At the r²SCANh level, Mg8SnGe7As12P4 (P1) shows a formation energy from the elements of -0.38 eV/atom.
According to DFT-r2SCAN, Mg2Pt (I4/mcm, #140) has a formation energy from the elements of -0.74 eV/atom. Experimentally, it has a formation enthalpy of -195.6 kJ/mol (powder, 298 K, solution calorimetry in tin).